Relaxed structures from a DFT study of Cd on Mg's site in MgF2 (P42/mnm)

They can include metastable forms and reference structures, such as a clean host or a free molecule. Learned potentials proposed many of the starting structures, and made any amorphous part.

A periodic cell (CdF52Mg25), relaxed in r2SCAN with forces of up to 0.12 eV/Å left:
78
Lattice="9.2388 0 -3.0447 0 4.6194 -9.1341 4.6194 9.2388 0" pbc="T T T"
Mg 6.89 6.953 -10.635
F 10.158 8.322 -10.641
F 8.33 10.114 -10.647
Mg 11.496 11.501 -10.632
F 10.132 12.934 -10.637
F 8.265 5.585 -10.454
Mg 4.607 4.634 -9.132
Mg 9.238 4.617 -9.058
F 10.65 6.033 -9.13
F 1.528 6.13 -9.136
F 5.971 6.055 -9.115
F 3.265 7.883 -9.135
F 7.808 7.865 -9.118
Mg 9.238 9.21 -9.124
Mg 4.634 9.28 -9.138
F 10.616 10.619 -9.112
F 6.012 10.688 -9.134
F 12.441 12.448 -9.134
F 7.819 12.478 -9.136
F 12.95 10.162 -7.65
F 5.521 3.716 -7.625
F 3.713 5.537 -7.596
F 8.318 5.535 -7.574
Mg 6.921 6.934 -7.606
Mg 2.364 6.975 -7.588
F 10.148 8.319 -7.602
F 5.54 8.353 -7.621
F 8.331 10.131 -7.618
F 3.704 10.152 -7.607
Mg 6.97 11.532 -7.594
Mg 11.537 11.552 -7.612
F 0.975 3.66 -7.415
F 3.268 3.195 -6.071
F 7.801 3.248 -6.102
Mg 4.629 4.621 -6.091
Mg 9.225 4.605 -6.071
F 6.019 6.022 -6.089
F 10.625 5.998 -6.109
F 7.845 7.834 -6.089
F 3.238 7.859 -6.068
Mg 9.235 9.237 -6.087
Mg 4.638 9.252 -6.107
F 6.06 10.611 -6.077
F 10.593 10.664 -6.108
F 12.887 10.2 -4.771
Mg 2.326 2.305 -4.566
Mg 6.891 2.327 -4.586
F 5.531 3.727 -4.558
F 10.159 3.704 -4.572
F 3.715 5.539 -4.577
F 8.323 5.503 -4.556
Mg 2.311 6.929 -4.566
Mg 6.943 6.922 -4.572
Mg 11.5 6.882 -4.589
F 5.546 8.322 -4.605
F 10.149 8.32 -4.583
F 8.343 10.141 -4.552
F 0.912 3.694 -4.527
F 3.246 3.239 -3.067
Mg 4.623 4.65 -3.054
F 6.053 5.995 -3.06
F 7.89 7.804 -3.062
Mg 4.627 9.237 -3.121
Cd 9.235 0.006 -3.044
F 1.424 1.408 -3.044
F 6.048 1.377 -3.043
F 7.854 3.165 -3.044
Mg 9.23 4.577 -3.04
F 10.599 5.973 -3.044
F 12.336 7.727 -3.042
F 3.214 7.824 -3.047
Mg 9.258 9.222 -3.046
F 5.597 8.275 -1.717
F 3.734 0.924 -1.542
Mg 2.369 2.356 -1.546
F 5.532 3.743 -1.533
F 3.704 5.534 -1.536
Mg 6.972 6.906 -1.542

A periodic cell (CdF52Mg25, charge -2), relaxed in r2SCAN:
78
Lattice="9.2388 0 -3.0447 0 4.6194 -9.1341 4.6194 9.2388 0" pbc="T T T"
F 8.346 10.137 -10.665
Mg 6.834 6.938 -10.63
F 10.182 8.346 -10.614
Mg 11.552 11.614 -10.648
F 10.106 12.967 -10.598
F 7.92 5.448 -10.175
Mg 9.222 4.576 -9.11
Mg 4.419 4.768 -9.13
F 2.558 5.571 -9.139
F 10.626 6.01 -9.102
F 5.802 6.176 -9.064
F 3.165 7.947 -9.124
F 7.783 7.884 -9.111
Mg 9.229 9.236 -9.139
Mg 4.602 9.27 -9.113
F 6.035 10.612 -9.14
F 10.617 10.636 -9.14
F 7.9 12.364 -9.123
F 12.484 12.37 -9.066
F 5.524 3.765 -7.67
F 12.933 10.136 -7.656
F 8.344 5.547 -7.551
Mg 2.336 6.864 -7.62
Mg 6.899 6.905 -7.606
F 10.149 8.337 -7.607
F 5.518 8.351 -7.583
F 8.287 10.116 -7.633
F 3.711 10.18 -7.601
Mg 6.917 11.548 -7.608
Mg 11.511 11.546 -7.614
F 0.955 3.628 -7.407
F 3.896 5.683 -7.304
F 10.439 10.792 -6.162
F 3.286 3.173 -6.073
F 7.791 3.282 -6.103
Mg 9.258 4.623 -6.079
F 10.655 6.016 -6.086
F 7.84 7.844 -6.101
F 3.175 7.883 -6.079
Mg 4.6 9.251 -6.092
Mg 9.214 9.26 -6.119
F 6.06 10.589 -6.062
Mg 4.707 4.561 -6.045
F 6.128 5.958 -6.025
F 12.546 10.032 -5.071
F 10.158 8.315 -4.66
Mg 2.333 2.302 -4.565
Mg 6.921 2.327 -4.593
F 10.192 3.728 -4.598
F 3.726 5.505 -4.561
F 8.385 5.539 -4.555
Mg 2.311 6.902 -4.586
Mg 6.977 6.929 -4.552
Mg 11.601 6.968 -4.565
F 5.547 8.298 -4.621
F 8.341 10.12 -4.576
F 0.919 3.696 -4.533
F 5.512 3.686 -4.512
F 1.414 1.381 -3.087
F 6.101 1.377 -3.1
F 3.188 3.271 -3.059
F 6.07 5.97 -3.07
F 3.272 7.726 -3.122
F 7.926 7.808 -3.065
Mg 4.632 9.183 -3.079
Mg 9.358 9.19 -3.096
Cd 9.316 0.837 -3.048
F 7.69 3.367 -3.026
Mg 4.606 4.642 -3.026
Mg 9.271 4.571 -3.038
F 10.626 6.019 -3.043
F 12.357 7.849 -3.038
F 3.936 1.08 -1.813
F 5.598 8.232 -1.736
Mg 2.349 2.243 -1.519
F 5.471 3.726 -1.508
F 3.724 5.554 -1.516
Mg 6.951 6.921 -1.526

A periodic cell (CdF52Mg25, charge -1, atomic moments summing to 0.6 μB), relaxed in r2SCAN with forces of up to 0.14 eV/Å left:
78
Lattice="9.2388 0 -3.0447 0 4.6194 -9.1341 4.6194 9.2388 0" pbc="T T T"
F 8.353 10.147 -10.651
Mg 6.87 6.973 -10.621
F 10.137 8.29 -10.632
Mg 11.521 11.504 -10.625
F 10.142 12.932 -10.627
F 8.171 5.673 -10.17
Mg 4.59 4.655 -9.133
F 1.778 6.042 -9.14
F 10.69 6.014 -9.11
F 5.91 6.104 -9.085
F 3.263 7.945 -9.133
F 7.751 7.956 -9.094
Mg 9.229 9.226 -9.126
Mg 4.644 9.301 -9.132
F 10.632 10.602 -9.115
F 6.055 10.654 -9.138
F 12.441 12.438 -9.103
F 7.84 12.477 -9.136
Mg 9.258 4.6 -9.049
F 12.973 10.161 -7.684
F 5.518 3.716 -7.646
F 3.77 5.562 -7.552
Mg 6.934 6.932 -7.611
Mg 2.381 6.964 -7.59
F 5.535 8.343 -7.608
F 10.137 8.314 -7.607
F 3.725 10.148 -7.586
F 8.339 10.16 -7.618
Mg 11.548 11.544 -7.607
Mg 6.956 11.557 -7.598
F 8.362 5.566 -7.535
F 0.969 3.62 -7.358
F 3.283 3.201 -6.064
F 7.742 3.338 -6.123
Mg 4.653 4.616 -6.092
Mg 9.237 4.602 -6.061
F 6.057 6.005 -6.081
F 10.655 5.977 -6.1
F 3.23 7.871 -6.068
F 7.845 7.853 -6.089
Mg 4.652 9.246 -6.106
Mg 9.233 9.249 -6.097
F 6.1 10.578 -6.069
F 10.533 10.711 -6.133
F 12.812 10.3 -5.06
Mg 2.343 2.302 -4.572
Mg 6.887 2.348 -4.598
F 5.514 3.724 -4.558
F 10.144 3.664 -4.566
F 8.361 5.525 -4.555
F 3.741 5.554 -4.581
Mg 2.316 6.927 -4.567
Mg 6.966 6.921 -4.571
Mg 11.528 6.883 -4.587
F 5.553 8.295 -4.622
F 10.158 8.312 -4.605
F 8.366 10.143 -4.553
F 0.913 3.673 -4.503
F 1.473 1.385 -3.068
F 6.034 1.408 -3.055
F 3.241 3.26 -3.073
Mg 4.631 4.657 -3.057
F 6.091 5.967 -3.075
F 3.213 7.814 -3.075
F 7.915 7.81 -3.073
Mg 4.657 9.216 -3.126
Mg 9.296 9.214 -3.056
Cd 9.084 0.224 -3.041
F 7.787 3.247 -3.039
Mg 9.232 4.569 -3.034
F 10.602 5.94 -3.04
F 12.345 7.625 -3.039
F 5.599 8.236 -1.769
F 3.8 0.946 -1.584
Mg 2.395 2.342 -1.55
F 3.725 5.536 -1.554
F 5.509 3.744 -1.533
Mg 6.966 6.929 -1.541

A periodic cell (CdF52Mg25, charge -1, atomic moments summing to 0.6 μB), relaxed in r2SCAN with forces of up to 0.16 eV/Å left:
78
Lattice="9.2388 0 -3.0447 0 4.6194 -9.1341 4.6194 9.2388 0" pbc="T T T"
Mg 6.876 6.956 -10.625
F 10.153 8.323 -10.622
F 8.336 10.11 -10.646
Mg 11.483 11.493 -10.618
F 10.117 12.931 -10.616
F 8.197 5.645 -10.281
Mg 4.583 4.647 -9.13
Mg 9.232 4.62 -9.052
F 10.661 6.044 -9.108
F 5.914 6.09 -9.093
F 1.635 6.203 -9.14
F 3.293 7.925 -9.136
F 7.768 7.915 -9.095
Mg 9.228 9.21 -9.12
Mg 4.641 9.305 -9.137
F 10.607 10.61 -9.101
F 6.045 10.664 -9.137
F 12.425 12.439 -9.109
F 7.842 12.457 -9.132
F 12.952 10.162 -7.675
F 5.517 3.726 -7.637
F 3.724 5.542 -7.569
Mg 6.914 6.935 -7.608
Mg 2.371 6.984 -7.583
F 10.141 8.319 -7.599
F 5.536 8.356 -7.614
F 3.706 10.149 -7.591
F 8.331 10.132 -7.617
Mg 6.973 11.532 -7.587
Mg 11.533 11.55 -7.606
F 8.322 5.553 -7.55
F 1.032 3.6 -7.24
F 3.319 3.163 -6.053
F 7.76 3.299 -6.119
Mg 4.639 4.614 -6.09
Mg 9.22 4.605 -6.071
F 6.024 6.018 -6.086
F 10.624 5.992 -6.114
F 7.84 7.839 -6.092
F 3.24 7.864 -6.064
Mg 9.224 9.243 -6.088
Mg 4.644 9.251 -6.107
F 6.101 10.56 -6.06
F 10.541 10.696 -6.125
F 12.828 10.261 -4.949
Mg 2.331 2.307 -4.572
Mg 6.888 2.327 -4.592
F 5.531 3.726 -4.561
F 10.156 3.706 -4.587
F 3.722 5.539 -4.579
F 8.328 5.502 -4.564
Mg 2.312 6.929 -4.567
Mg 6.95 6.922 -4.57
Mg 11.493 6.872 -4.595
F 5.543 8.305 -4.628
F 10.141 8.315 -4.609
F 0.912 3.693 -4.503
F 8.346 10.131 -4.543
F 1.439 1.416 -3.069
F 3.256 3.248 -3.077
Mg 4.634 4.648 -3.058
F 6.093 5.945 -3.082
F 3.204 7.812 -3.07
F 7.947 7.769 -3.084
Mg 4.633 9.235 -3.126
Cd 9.232 0.009 -3.044
F 6.02 1.402 -3.046
F 7.817 3.195 -3.041
Mg 9.222 4.552 -3.041
F 10.569 5.933 -3.042
F 12.237 7.645 -3.038
Mg 9.281 9.21 -3.048
F 5.663 8.215 -1.886
F 3.748 0.926 -1.564
Mg 2.381 2.364 -1.559
F 3.709 5.532 -1.556
Mg 6.986 6.903 -1.552
F 5.526 3.748 -1.532

A periodic cell (CdF52Mg25, charge -1, atomic moments summing to 0.6 μB), relaxed in r2SCAN with forces of up to 0.17 eV/Å left:
78
Lattice="9.2388 0 -3.0447 0 4.6194 -9.1341 4.6194 9.2388 0" pbc="T T T"
Mg 6.939 6.912 -10.624
F 10.194 8.372 -10.586
F 8.369 10.099 -10.638
Mg 11.524 11.531 -10.616
F 10.121 12.931 -10.61
F 8.276 5.568 -10.427
Mg 4.604 4.617 -9.109
F 5.976 6.034 -9.09
F 10.661 6.017 -9.106
F 1.41 6.403 -9.128
F 3.311 7.886 -9.122
F 7.818 7.866 -9.092
Mg 9.252 9.216 -9.101
Mg 4.657 9.269 -9.13
F 6.088 10.597 -9.118
F 10.635 10.619 -9.093
F 7.896 12.387 -9.112
F 12.387 12.477 -9.073
Cd 4.928 13.659 -9.094
Mg 9.211 4.623 -9.038
F 12.97 10.175 -7.656
F 5.519 3.71 -7.592
F 3.701 5.524 -7.579
Mg 6.922 6.931 -7.593
Mg 2.351 6.98 -7.579
F 5.534 8.322 -7.607
F 10.143 8.296 -7.589
F 8.373 10.117 -7.587
F 3.737 10.162 -7.589
Mg 6.992 11.482 -7.556
Mg 11.536 11.546 -7.583
F 8.324 5.549 -7.541
F 0.956 3.411 -7.061
F 7.811 3.245 -6.079
Mg 4.636 4.602 -6.066
Mg 9.231 4.62 -6.054
F 6.027 6.001 -6.078
F 10.64 6.004 -6.088
F 3.24 7.847 -6.059
F 7.84 7.83 -6.072
Mg 4.649 9.232 -6.094
Mg 9.246 9.218 -6.058
F 10.619 10.633 -6.09
F 3.321 3.15 -6.035
F 6.166 10.461 -6.02
F 12.907 10.174 -4.748
Mg 2.323 2.293 -4.554
F 5.549 3.679 -4.561
F 10.194 3.761 -4.594
Mg 2.315 6.908 -4.557
Mg 6.943 6.913 -4.55
Mg 11.538 6.906 -4.571
F 5.516 8.275 -4.615
F 10.134 8.3 -4.566
Mg 6.944 2.278 -4.55
F 0.915 3.696 -4.466
F 3.738 5.521 -4.549
F 8.35 5.515 -4.548
F 8.366 10.133 -4.519
F 3.264 3.22 -3.054
F 6.148 5.86 -3.084
F 3.158 7.85 -3.076
F 7.925 7.778 -3.056
Mg 4.601 9.238 -3.103
F 1.431 1.392 -3.038
F 6.026 1.389 -3.015
F 7.856 3.193 -3.025
Mg 4.664 4.599 -3.04
Mg 9.267 4.562 -3.029
F 10.63 5.961 -3.026
F 12.27 7.771 -3.026
Mg 9.27 9.215 -3.019
F 5.57 8.035 -1.998
F 3.709 0.906 -1.506
Mg 2.357 2.366 -1.536
F 5.55 3.699 -1.509
F 3.746 5.536 -1.538
Mg 6.997 6.856 -1.544

A periodic cell (CdF52Mg25, charge -2), relaxed in r2SCAN with forces of up to 0.21 eV/Å left:
78
Lattice="9.2388 0 -3.0447 0 4.6194 -9.1341 4.6194 9.2388 0" pbc="T T T"
Mg 6.941 6.896 -10.629
F 10.115 8.34 -10.633
F 8.322 10.099 -10.599
Mg 11.455 11.539 -10.6
F 8.286 5.569 -10.485
F 10.089 12.955 -10.476
Mg 4.562 4.678 -9.077
Mg 9.207 4.659 -9.1
F 1.463 6.149 -9.123
F 5.958 6.065 -9.074
F 10.615 6.082 -9.076
F 7.803 7.846 -9.069
F 3.253 7.868 -9.118
Mg 4.643 9.247 -9.141
Mg 9.22 9.203 -9.105
F 6.189 10.439 -9.069
F 10.62 10.604 -9.084
F 7.924 12.406 -9.062
F 12.439 12.442 -9.093
F 12.931 10.16 -7.655
F 5.541 3.755 -7.594
F 8.312 5.559 -7.565
Mg 2.263 6.943 -7.601
Mg 6.899 6.935 -7.553
Mg 11.556 6.945 -7.599
F 5.481 8.31 -7.6
F 10.142 8.334 -7.577
F 8.35 10.125 -7.583
F 3.718 10.216 -7.642
Mg 6.97 11.507 -7.574
Mg 11.538 11.559 -7.584
F 3.689 5.543 -7.53
F 1.12 3.651 -7.155
F 7.797 3.274 -6.111
Mg 4.656 4.614 -6.05
Mg 9.235 4.624 -6.072
F 10.638 6.035 -6.068
F 3.144 7.895 -6.115
F 7.821 7.864 -6.053
Mg 4.568 9.275 -6.136
Mg 9.213 9.27 -6.066
F 10.545 10.721 -6.099
F 3.368 3.122 -6.026
F 6.03 6.011 -6.043
F 6.08 10.558 -6.044
F 12.871 10.229 -4.858
F 5.4 8.237 -4.78
F 10.185 8.376 -4.686
Mg 2.321 2.336 -4.561
Mg 6.941 2.305 -4.559
F 10.15 3.747 -4.556
F 3.706 5.516 -4.556
F 8.265 5.463 -4.607
F 5.547 3.71 -4.53
F 0.937 3.772 -4.521
Mg 6.942 7.02 -4.455
Mg 11.56 6.963 -4.548
F 8.302 10.09 -4.478
F 1.314 1.589 -3.094
F 8.376 7.455 -3.109
F 3.258 7.811 -3.086
Mg 4.692 9.237 -3.095
F 6.011 1.4 -3.033
F 3.245 3.234 -3.033
F 7.819 3.22 -3.022
Mg 4.64 4.62 -3.025
Mg 9.19 4.635 -3.044
F 6.082 5.938 -3.021
F 10.657 5.914 -3.031
Mg 9.338 9.149 -3.012
F 11.921 7.981 -2.948
F 6.407 8.441 -2.662
F 3.723 0.918 -1.534
Mg 2.291 2.316 -1.525
F 5.524 3.676 -1.518
F 3.705 5.516 -1.518
Mg 6.974 6.963 -1.514
Cd 4.932 8.599 -0.271

A periodic cell (CdF128Mg63), relaxed in r2SCAN:
192
Lattice="-9.2388 -9.2388 0 9.2388 -9.2388 0 0 -9.2388 12.1788" pbc="T T T"
F -1.378 -15.297 0
Mg 0.008 -13.869 -0.001
F -3.222 -12.461 0
F 1.403 -12.464 0
F 7.718 -10.757 0
F -6.051 -10.616 0.001
F -1.398 -10.64 0
F 3.222 -10.644 0
Mg -4.623 -9.229 0
Mg 0.001 -9.239 0
Mg 4.625 -9.249 -0.001
Cd 9.237 -9.237 0
F 6.053 -7.862 -0.001
F -3.22 -7.833 0
F 1.399 -7.838 0
F -7.715 -7.721 -0.001
F -5.985 -5.986 0
F -1.401 -6.013 0
F 3.223 -6.016 0
Mg -4.619 -4.619 0
Mg -0.006 -4.609 0
Mg 4.619 -4.618 0
F -3.252 -3.252 0
F 1.38 -3.182 0
Mg -2.337 -16.144 1.548
F -3.717 -14.762 1.517
F 0.919 -14.76 1.535
F -5.522 -12.954 1.518
F -0.915 -12.957 1.514
F 3.71 -12.95 1.533
Mg -6.902 -11.572 1.548
Mg -2.31 -11.551 1.518
Mg 2.31 -11.552 1.521
F -3.712 -10.152 1.515
F 0.911 -10.151 1.515
F 5.516 -10.16 1.536
F -5.515 -8.319 1.536
F -0.91 -8.327 1.515
F 3.713 -8.325 1.514
Mg -2.308 -6.925 1.521
Mg 2.312 -6.926 1.518
F -3.708 -5.528 1.533
F 0.916 -5.521 1.515
F -0.918 -3.719 1.536
Mg 2.356 -16.125 1.553
Mg 6.885 -11.592 1.553
F -0.969 -17.513 1.738
F -8.271 -10.203 1.736
Mg -0.005 -13.854 3.049
F -3.22 -12.459 3.04
F 1.397 -12.459 3.042
F -1.399 -10.64 3.035
F 3.218 -10.639 3.042
Mg -4.609 -9.243 3.049
Mg 0.001 -9.239 3.028
Mg 4.611 -9.235 3.049
F -3.216 -7.839 3.042
F 1.4 -7.837 3.035
F -1.396 -6.019 3.043
F 3.221 -6.019 3.04
Mg 0.007 -4.623 3.05
Mg 0.001 -18.478 3.14
F 1.411 -17.067 3.058
F -3.263 -17.048 3.068
F -1.43 -15.219 3.068
F 3.232 -15.248 3.075
Mg -4.619 -13.858 3.052
Mg 4.62 -13.859 3.055
F -7.808 -12.498 3.069
F 6.009 -12.47 3.075
F -5.976 -10.667 3.069
F 7.83 -10.65 3.059
F 0.912 -10.151 4.543
F -0.91 -8.326 4.543
F 0.917 -19.394 4.626
F -0.917 -17.563 4.626
F 3.71 -17.57 4.569
Mg -2.317 -16.162 4.58
Mg 2.309 -16.17 4.583
F -3.713 -14.764 4.573
F 0.907 -14.77 4.569
F 5.532 -14.769 4.571
F -5.523 -12.952 4.573
F -0.905 -12.939 4.571
F 3.709 -12.948 4.571
F 8.334 -12.945 4.569
Mg -6.921 -11.555 4.58
Mg -2.31 -11.55 4.56
Mg 2.311 -11.551 4.562
Mg 6.931 -11.547 4.584
F -3.697 -10.144 4.571
F 5.531 -10.145 4.568
F 3.699 -8.334 4.571
Mg -2.309 -6.927 4.562
Mg 2.311 -6.928 4.56
F 0.907 -5.538 4.571
Mg 0.001 -9.239 6.048
F -1.399 -19.876 6.103
Mg 0 -18.477 6.131
F -3.225 -17.074 6.099
F 1.399 -17.079 6.103
F 6.014 -17.074 6.08
F -6.018 -15.258 6.083
F -1.402 -15.252 6.098
F 3.22 -15.258 6.095
F 7.836 -15.251 6.08
Mg -4.618 -13.858 6.091
Mg 0.001 -13.858 6.089
Mg 4.62 -13.858 6.088
F -7.834 -12.465 6.099
F -3.218 -12.458 6.083
F 1.404 -12.464 6.081
F 6.02 -12.458 6.096
F -6.012 -10.643 6.099
F -1.397 -10.637 6.075
F 3.227 -10.643 6.08
Mg -4.619 -9.239 6.089
Mg 4.62 -9.239 6.089
F 1.4 -7.84 6.075
Mg 0.001 -4.619 6.089
F -0.905 -22.178 7.607
Mg -2.309 -20.789 7.619
Mg 2.311 -20.789 7.616
F -3.697 -19.383 7.608
F 0.912 -19.39 7.636
F -5.529 -17.571 7.61
F -0.911 -17.566 7.636
F 3.698 -17.573 7.607
Mg -6.929 -16.169 7.595
Mg -2.309 -16.165 7.616
Mg 2.311 -16.166 7.618
Mg 6.923 -16.161 7.598
F -8.332 -14.771 7.61
F -3.707 -14.768 7.608
F 0.907 -14.777 7.608
F 5.525 -14.764 7.605
F 3.715 -12.953 7.606
F -5.53 -12.948 7.608
F -0.906 -12.946 7.61
Mg 2.319 -11.554 7.599
Mg -2.307 -11.546 7.595
F 0.918 -10.154 7.553
F -3.708 -10.146 7.61
F -0.915 -8.322 7.553
Mg 0.001 -9.238 9.039
Mg -0.005 -23.093 9.129
F -3.22 -21.698 9.138
F 1.397 -21.698 9.136
F -1.398 -19.879 9.144
F 3.218 -19.877 9.137
Mg -4.609 -18.481 9.13
Mg 4.611 -18.474 9.129
F -7.827 -17.066 9.119
F -3.216 -17.077 9.136
F 1.4 -17.076 9.143
F 5.976 -17.048 9.109
F -1.396 -15.258 9.136
F 3.221 -15.257 9.139
F -6.007 -15.246 9.103
F 7.808 -15.217 9.11
Mg -4.618 -13.857 9.123
Mg 0.007 -13.862 9.13
Mg 4.62 -13.858 9.127
F -3.23 -12.468 9.103
F 1.431 -12.496 9.11
F 3.263 -10.667 9.111
F -1.409 -10.649 9.121
Mg 0.001 -18.478 9.15
F 8.271 -17.511 10.441
F 0.969 -10.202 10.443
F 0.919 -23.998 10.643
F 3.71 -22.188 10.646
F 5.518 -19.397 10.642
F -5.514 -17.557 10.643
Mg -6.883 -16.124 10.626
Mg 6.902 -16.143 10.63
F -3.708 -14.766 10.646
F -0.918 -12.957 10.644
Mg -2.354 -11.592 10.626
Mg 2.337 -11.571 10.631
F -0.914 -22.196 10.664
Mg -2.31 -20.79 10.661
Mg 2.309 -20.791 10.657
F -3.712 -19.391 10.664
F 0.912 -19.39 10.664
F -0.91 -17.565 10.664
F 3.714 -17.564 10.664
Mg -2.308 -16.165 10.658
Mg 2.311 -16.166 10.661
F 0.916 -14.76 10.665
F 5.523 -14.761 10.662
F 3.717 -12.953 10.661

A periodic cell (CdF128Mg63, charge -2), relaxed in r2SCAN:
192
Lattice="-9.2388 -9.2388 0 9.2388 -9.2388 0 0 -9.2388 12.1788" pbc="T T T"
F -1.595 -15.106 -0.001
F 7.764 -10.639 -0.001
F -3.267 -7.818 0.001
Mg 2.332 -16.227 1.51
Mg -2.404 -16.136 1.543
F -3.784 -14.737 1.529
F 0.929 -14.724 1.549
F -5.569 -12.952 1.541
F -0.92 -12.915 1.527
F 3.698 -12.908 1.529
Mg -6.953 -11.535 1.521
Mg -2.35 -11.529 1.509
Mg 2.28 -11.548 1.516
Mg 6.955 -11.488 1.513
F -3.735 -10.127 1.497
F 0.884 -10.141 1.521
F 5.482 -10.138 1.55
F -0.93 -8.322 1.513
F 3.651 -8.334 1.5
Mg -2.355 -6.939 1.531
Mg 2.284 -6.916 1.52
F -3.736 -5.526 1.526
F 0.878 -5.535 1.522
F -0.935 -3.72 1.526
F -8.294 -10.225 1.733
F -5.302 -8.139 1.808
F -1.342 -17.64 2.002
Mg -0.011 -13.857 3.037
Mg 4.596 -13.846 3.031
F 5.992 -12.453 3.036
F -3.245 -12.444 3.048
F -1.43 -10.623 3.046
F 3.185 -10.625 3.042
Mg -0.029 -9.227 3.039
Mg 4.57 -9.21 3.037
F 1.369 -7.83 3.039
F -1.415 -6.006 3.042
Mg -0.024 -4.603 3.043
Mg -0.025 -18.504 3.062
F 1.39 -17.077 3.082
F -3.453 -16.922 3.117
F -1.47 -15.185 3.057
F 3.171 -15.196 3.069
Mg -4.654 -13.847 3.06
F -7.819 -12.509 3.079
F 1.381 -12.441 3.053
F -5.963 -10.671 3.077
F 7.859 -10.731 3.114
Mg -4.549 -9.277 3.102
F -3.118 -7.89 3.111
F 3.182 -6.012 3.058
Mg -2.33 -16.168 4.548
F 5.515 -10.131 4.544
F 0.911 -19.39 4.613
F -0.938 -17.567 4.636
F 3.725 -17.573 4.605
Mg 2.31 -16.177 4.554
F 0.893 -14.77 4.57
F 5.514 -14.763 4.556
F -3.72 -14.728 4.59
F 8.301 -12.975 4.588
F -5.549 -12.946 4.59
F -0.908 -12.934 4.565
F 3.704 -12.928 4.564
Mg -2.312 -11.564 4.568
Mg 6.903 -11.563 4.567
Mg -6.939 -11.539 4.562
Mg 2.294 -11.542 4.567
F -3.693 -10.166 4.629
F 0.89 -10.149 4.552
F 3.639 -8.351 4.577
F -0.897 -8.311 4.574
Mg -2.301 -6.909 4.586
Mg 2.279 -6.926 4.572
F 0.878 -5.541 4.569
F 1.389 -21.698 6.092
F -1.409 -19.892 6.094
F 3.216 -19.883 6.098
Mg -0.01 -18.481 6.093
Mg 4.609 -18.472 6.113
F -3.241 -17.059 6.082
F 1.388 -17.073 6.086
F 6 -17.063 6.092
F 3.201 -15.255 6.088
F -6.039 -15.25 6.086
F -1.417 -15.242 6.069
F 7.821 -15.243 6.104
Mg -4.64 -13.856 6.1
Mg -0.004 -13.861 6.079
Mg 4.6 -13.858 6.074
Mg 9.231 -13.859 6.094
F -3.236 -12.464 6.089
F 1.393 -12.461 6.083
F 5.999 -12.459 6.082
F -1.405 -10.656 6.08
F 3.217 -10.644 6.076
Mg -0.009 -9.242 6.08
Mg 4.606 -9.229 6.062
F 1.385 -7.833 6.086
F -3.695 -19.403 7.544
F -0.936 -8.327 7.54
F -0.913 -22.174 7.607
Mg -2.315 -20.802 7.605
Mg 2.292 -20.779 7.608
F 0.889 -19.385 7.622
F -5.519 -17.57 7.57
F 3.64 -17.594 7.599
F -0.895 -17.547 7.599
Mg -6.933 -16.172 7.617
Mg 2.282 -16.169 7.603
Mg 6.908 -16.168 7.627
Mg -2.3 -16.145 7.588
F -8.35 -14.767 7.604
F -3.725 -14.762 7.616
F 0.88 -14.783 7.603
F 5.519 -14.728 7.583
F -0.934 -12.977 7.585
F -5.537 -12.925 7.608
F 3.694 -12.949 7.586
Mg -2.335 -11.568 7.604
Mg 2.304 -11.54 7.612
F 0.915 -10.151 7.559
F -3.721 -10.135 7.627
Mg -0.013 -23.093 9.137
F -3.244 -21.682 9.126
F 1.377 -21.678 9.12
F -1.432 -19.862 9.128
F 3.186 -19.862 9.132
Mg -4.548 -18.512 9.07
Mg -0.03 -18.466 9.134
Mg 4.579 -18.454 9.135
F -7.847 -17.077 9.091
F -3.115 -17.127 9.061
F 1.373 -17.074 9.135
F 5.785 -16.922 9.057
F 3.187 -15.257 9.117
F -6.068 -15.19 9.101
F -1.415 -15.246 9.134
F 7.772 -15.187 9.118
Mg -4.642 -13.842 9.14
Mg -0.02 -13.846 9.13
Mg 4.589 -13.85 9.116
F -3.243 -12.452 9.137
F 1.423 -12.513 9.094
F -1.376 -10.737 9.057
F 3.277 -10.668 9.099
Mg -0.022 -9.268 9.111
F 7.891 -17.65 10.169
F -5.291 -17.368 10.367
F 0.946 -10.228 10.44
F 0.931 -23.958 10.624
F -0.922 -22.153 10.648
F 3.698 -22.148 10.645
F 5.485 -19.376 10.626
Mg -2.361 -16.176 10.645
Mg 6.842 -16.137 10.631
F -3.74 -14.761 10.648
F 5.457 -14.742 10.649
F -0.932 -12.959 10.647
F 3.671 -12.953 10.634
Mg -2.352 -20.767 10.665
Mg 2.281 -20.785 10.656
F -3.739 -19.367 10.674
F 0.887 -19.377 10.652
F -0.931 -17.557 10.66
F 3.653 -17.573 10.67
Mg -6.905 -16.223 10.66
Mg 2.283 -16.156 10.654
F 0.878 -14.776 10.651
Mg -2.279 -11.488 10.661
Mg 2.287 -11.537 10.652
Cd 0.064 -26.877 12.176
F 3.167 -24.377 12.177
Mg -0.019 -23.139 12.176
Mg 4.605 -23.06 12.177
F -3.247 -21.691 12.177
F 1.363 -21.683 12.175
F 5.997 -21.688 12.176
F -5.963 -19.972 12.176
F -1.414 -19.87 12.176
F 3.189 -19.863 12.176
Mg -0.026 -18.471 12.176
Mg 4.618 -18.485 12.177
Mg -4.831 -18.328 12.175
F -6.693 -17.519 12.171
F 1.368 -17.069 12.176
F 5.935 -17.029 12.174
F -1.431 -15.263 12.177
F 3.183 -15.245 12.175
Mg -0.033 -13.843 12.176
Mg 4.573 -13.825 12.177
F 1.398 -12.493 12.177
